Simulation summary

Calculations on TiSSe in I212121 with DFT-PBEsol yield a lowest zone-center optical phonon frequency (negative if imaginary) of 52.57 1/cm, an ε∞ (isotropic average) of 8.738 and a n∞ (orientational average) of 2.956.
With DFT-r2SCAN, we obtain for SrO in P63/mmc (-1% biaxial strain in the (11-20) plane) (remark: doubtful) a CBM effective mass of 0.72 mₑ. Experiment gives unstrained SrO (Fm-3m) an electron mass of 0.77 m_e (polaron, Hall mobility).
Calculations on hexagonal molybdenum trioxide in P6/mmm with PBEsol+SOC yield a mean atomic volume of 10.5 Å³/atom. Experimentally, MoO3 (Pnma) has a volume of 12.69 Å³/atom (diffraction).
Calculations on hexagonal BaRh3Ni2 in P6/mmm with DFT-HSE06 yield a DOS within ~0.2 eV of EF of 0.721 states/eV per atom.
With GW (G0W0@r²SCAN), we obtain for orthorhombic aluminum tetraoxycarbide in Cmc21 ([010]–[100] shear strain: +4.5%) a photon energy at which the absorption coefficient reaches 10 μm⁻¹ of 6.911 eV, an optical reflectance for 589 nm light of 6.782 %, a refractive index at a wavelength of 589 nm of 1.704, a k at 589 nm of 0.000, a refractive index at a wavelength of 193 nm of 2.043 and a k at 193 nm of 0.087. When unstrained Al4CO4 (orthorhombic) is measured, the refractive index is 2.01 (at 589 nm, greatest principal value).
With optB88-vdW, we obtain for NaHSe in C2/m a highest zone-center phonon frequency of the computed cell of 2252 1/cm and a total energy with respect to the P4/nmm structure of 42.80 meV/atom.
With DFT (LDA), we obtain for trigonal Na2SrO2 in P-3m1 a mean atomic volume of 14.4 Å³/atom.
With vdW-DF2, we obtain for rhombohedral HfSeI2 in R3m (remark: without LO-TO splitting) a maximum zone-center phonon frequency (no LO-TO splitting) of 283 1/cm.
Calculations on orthorhombic MoV2Ge in Ama2 with DFT-PBEsol yield a mean atomic volume of 13.7 Å³/atom.
Calculations on RuFeP4 in P2/m (+1% biaxial strain in the (001) plane) with B1WC yield a calculated Eg^dir of 1.698 eV.
With DFT-PBEsol, we obtain for TiTaRh5Pt in Pmm2 (on the lattice of TiTaCo5Pt) a DOS within ~0.2 eV of EF of 0.413 states/eV per atom, a G_VRH of 272.3 GPa, a VRH Young's modulus of 707.2 GPa, a Poisson's ratio (Voigt–Reuss–Hill average) of 0.299, a speed of sound (longitudinal, polycrystalline) of 7.619 km/s and a speed of sound (shear waves, polycrystal) of 4.081 km/s.
Calculations on orthorhombic TaNb2VN4 in Pmm2 with PET-MAD-S 1.6 (machine-learned potential) yield a G_VRH of 220.0 GPa, a VRH Young's modulus of 529.9 GPa, a Poisson's ratio (Voigt–Reuss–Hill average) of 0.205, a speed of sound (longitudinal, polycrystalline) of 7.891 km/s, a speed of sound (shear waves, polycrystal) of 4.809 km/s and a Debye temperature from elastic constants of 725.9 K.
With DFT-r2SCAN, we obtain for orthorhombic HfSi3C4 in Amm2 a Debye temperature from elastic constants of 626.8 K.
With MACE-MPA-0 (machine-learned potential), we obtain for cubic Rb3CrTe4 in I-43m ((001) in-plane biaxial strain of -1.5%, no out-of-plane cell relaxation) an E_strained − E_unstrained of 1.703 meV/atom and a mean in-plane stress (negative in compression) of -0.424 GPa.
With HISS, we obtain for HfFe2 in Fd-3m a magnetization M of 1.32 Bohr magnetons per atom. In experiments on it, the saturation moment per atom is 1.12 μB (4.2 K, saturation magnetization).
Calculations on hexagonal dihafnium sulfide in P63/mmc (uniaxial [1-100] strain of -0.8%) with MACE-MPA-0 (machine-learned potential) yield an E_strained − E_unstrained of 0.780 meV/atom and a uniaxial stress (tension positive) of -1.571 GPa.